Calculated properties

| formula | symmetry | case | experiment | functional | mean atomic volume [Å³ per atom] |
|---|---|---|---|---|---|
| cubic ZrPtGe | F4̄3m | (111) plane strained biaxially by +2% | unstrained ZrPtGe (Pnma): volume 16.91 Å³/atom (295 K, diffraction) | GGA-PBE | 20.3 |
| B2 PdCu | - | - | volume 13.34 Å³/atom (diffraction) | CHGNet 0.3.0 (machine-learned potential) | 13.7 |
| graphite (C) | P63/mmc | +1% biaxial strain in the (0001) plane | unstrained C (P63/mmc): volume 8.82 Å³/atom (diffraction) | DFT-LDA | 8.6 |
| trigonal VNbCN | P3m1 | - | - | GGA-PBE | 9.9 |